Computed values

Cs2HfO3 (cesium hafnium oxide) (space group Cmcm, #63); HSE; average volume per atom: 21.7 Å3/atom
GeIn2N4Zn (space group Pc, #7); r²SCAN+rVV10; average volume per atom: 13.2 Å3/atom
Ga2Hf5N3 (gallium hafnium nitride) (space group R-3m, #166); GGA-PBEsol; average volume per atom: 14.4 Å3/atom
Y2AuGe (yttrium gold germanide) (space group Amm2, #38); GGA-PBEsol; average volume per atom: 23.0 Å3/atom
LiCuO (lithium copper oxide) (space group I4/mmm, #139); r²SCAN; average volume per atom: 11.2 Å3/atom; vs experiment: volume 11.50 Å³/atom (diffraction)
In9SnTe6 (indium tin telluride) (space group I4/m, #87); r²SCAN+rVV10; average volume per atom: 30.0 Å3/atom
KAlTe2 (potassium aluminum telluride) (space group I4/mcm, #140); r²SCAN+rVV10; average volume per atom: 31.8 Å3/atom
CuMnO3 (copper manganese oxide) (space group P-1, #2); r²SCAN; average volume per atom: 9.6 Å3/atom
Zn3BeSe4 (zinc beryllium selenide) (space group I-42m, #121); r²SCAN; average volume per atom: 21.2 Å3/atom
BKLi2N2 (space group I4/mmm, #139); r²SCAN; average volume per atom: 11.7 Å3/atom
Ba5Ca4Mn4O21Y4 (space group I4/m, #87); r²SCAN+U; average volume per atom: 14.2 Å3/atom
La11Au12GaBi16 intermetallic (space group P2, #3); HSEsol; average volume per atom: 26.7 Å3/atom